{"compound": "paraelectric cesium dihydrogen phosphate", "method": "PBEsol", "B0 [GPa]": 24}
{"compound": "γ-copper(I) iodide", "space_group": "F-43m, No. 216", "system": "at the r2SCAN+rVV10 geometry", "method": "r²SCAN with spin-orbit coupling", "computed Eg^dir [eV]": 1.58, "expt.": "band gap 2.95 eV"}